DFT results

At the PBEsol level, Te replacing Se in cubic copper vanadium selenide [No. 215] (sublattice concentration 1/16) shows an a of 5.535 Å, a mean distance between the dopant and its 4 nearest neighbours of 2.534 Å and a relative change in volume per atom of 1.023 %.

At the PBEsol level, monoclinic AgGaSSe [No. 9] shows an a of 8.188 Å, a unit cell dimension b of 8.208 Å, a c-axis length of 6.745 Å, a calculated density of 5.269 g/cm³, a nearest-neighbor distance averaged over all atoms of 2.383 Å and a conventional unit cell angle β of 126.6 degrees.

According to PBEsol, ilmenite-type ZnTiO3 [R-3] has an a of 5.064 Å and a c-axis length of 13.83 Å. Measurements on ZnTiO3 (R-3) find a = 5.08, c = 13.933 Å (ilmenite).

According to PBE, monoclinic PtNiGeSi(010) [No. 11] (7.2 Å slab) has a near-Fermi-level density of states (DOS, window half-width ≈ 0.2 eV) of 0.557 states/eV per atom.

At the SevenNet-l3i5 (machine-learned potential) level, monoclinic CoPdGe<sub>2</sub> [No. 4] shows a bulk modulus B<sub>0</sub> of 112 GPa.

According to LDA, the (110) surface of SrCaTe2 [P4/mmm] (19.4 Å film) has a VBM depth below vacuum of 4.74 eV.

According to PBE, the (010) surface of Cd5SeTe4 [R3m] (4.5 Å film) (remark: doubtful: it includes the strain energy of another functional's geometry) has a specific surface energy of 0.20 J m-2.

At the PBEsol level, orthorhombic nickel arsenide [No. 36] shows a near-Fermi-level density of states (DOS, window half-width ≈ 0.4 eV) of 0.552 states/eV per atom.

According to HSE06@PBE, rhombohedral WSSe [No. 160] has a calculated minimum direct band gap of 2.315 eV. In experiments on WSSe (alloy, P63/mmc), the optical gap is 1.77 eV (1 layer, micro-photoluminescence peak).

According to PBEsol, a neutral O vacancy defect in tausonite (strontium titanate) (35-atom supercell) has an average nearest-neighbor outward relaxation at the defect site of 0.148 Å and a maximum host-atom displacement of 0.271 Å.

At the PBEsol level, monoclinic ZrNb [No. 11] shows a min. internuclear distance of 2.742 Å.

According to RPBE, monoclinic ScGaInN<sub>3</sub> [No. 6] (remark: doubtful) has a harmonic average of the effective mass of holes over crystal directions of 0.644 m_e.

At the optB88-vdW level, a neutral Al vacancy (next to 8 Al and 4 W) in NbWAl6 [P4/mmm] (32-atom cell) (remark: doubtful) shows a near-Fermi-level density of states (DOS, window half-width ≈ 0.4 eV) of 0.152 states/eV per atom.

At the PBE level, a neutral Si antisite on the Pd site (site 2 of 3) in orthorhombic PtPd<sub>5</sub>Si<sub>3</sub> [No. 38] (36-atom supercell) shows an average nearest-neighbor outward relaxation at the defect site of 0.158 Å and a maximum host-atom displacement of 0.392 Å.

At the MACE-MPA-0 (machine-learned potential) level, a neutral interstitial H atom in fcc titanium (27-atom supercell, referenced to the pure elements) shows an E<sub>f</sub> of -0.72 eV.

According to r2SCAN, N replacing C (site 3 of 4) in monoclinic Sn<sub>2</sub>Si<sub>3</sub>C<sub>4</sub>Ge [No. 8] (sublattice concentration 1/12) has a near-Fermi-level density of states (DOS, window half-width ≈ 0.4 eV) of 0.135 states/eV per atom.

According to PBEsol, chalcopyrite copper aluminum ditelluride(110) (6.4 Å slab) has a specific surface energy of 0.37 J m-2.

At the MS2 level, trigonal TiSnSi<sub>2</sub>O<sub>8</sub> [No. 143] (remark: doubtful: it includes the strain energy of another functional's geometry) shows an E<sub>mix</sub> (ref. TiSiO<sub>4</sub> and SnSiO<sub>4</sub>, both P321) of 3.333 meV/atom.

According to LDA, a neutral P vacancy defect (site 1 of 3) in monoclinic InAlPAs [No. 6] (24-atom supercell, referenced to the pure elements) (remark: doubtful: it includes the strain energy of another functional's geometry) has an E<sub>f</sub> of 3.39 eV.

According to PBEsol, Rb4MoS4 [P-43m] has an a of 6.605 Å.

According to HSE06@PBE, SnGeO4 [I-4m2] has a calculated energy gap of 3.01 eV.

At the vdW-DF-C09 level, monoclinic bismuth selenide [No. 12] shows a mean atomic volume of 28.9 Å^3/atom. Experimentally, Bi2Se3 (R-3m) has a volume of 28.38 Å³/atom (diffraction).

At the MACE-MPA-0 (machine-learned potential) level, trigonal SrZn<sub>2</sub>AsSb [No. 156] shows a mean atomic volume of 25.5 Å^3/atom.

According to PBE, L12 Cu<sub>3</sub>Au(111) (11.0 Å slab) has a nearest-neighbor distance averaged over all atoms of 2.639 Å, a slab thickness between the outermost nuclei of 8.842 Å and a min. internuclear distance of 2.599 Å.

At the PBEsol level, the neutral Pb self-interstitial in rhombohedral PbSnTe<sub>2</sub> [No. 166] (28-atom supercell, referenced to the pure elements) shows an E<sub>f</sub> of 2.22 eV.

At the r2SCAN+rVV10 level, HfNi4As2 [P42/mnm] (remark: doubtful: it includes the strain energy of another functional's geometry) shows a heat of formation of -0.51 eV/atom.

At the PBE level, rhombohedral zinc tin nitride [No. 160] shows a mean atomic volume of 14.0 Å^3/atom.

According to LDA, B20 nickel monosilicide(001) [No. 198] (4.5 Å slab) has a near-Fermi-level density of states (DOS, window half-width ≈ 0.2 eV) of 0.382 states/eV per atom.

According to PBEsol, tetragonal Cd<sub>5</sub>S<sub>2</sub>Se<sub>2</sub>Te [No. 119] has a harmonic average of the effective mass of holes over crystal directions of 0.165 m_e, a VRH shear modulus G of 15.72 GPa, a Young's modulus (Voigt–Reuss–Hill average) of 42.93 GPa, an elastic stiffness c11 of 81.15 GPa and an elastic stiffness c12 of 33.60 GPa.

According to PBEsol, the (110) surface of Nb [Im-3m] (18.5 Å film) has a work function Φ of 4.63 eV. In the lab, it shows a work function of 4.63 eV ((110) face).

At the WC level, RuTeSe [P213] shows a max. Γ phonon freq. (computed cell) of 256.6 cm^-1.

At the MACE-MPA-0 (machine-learned potential) level, InGa3O6 [R3] shows a max. Γ phonon freq. (computed cell) of 624.9 cm^-1.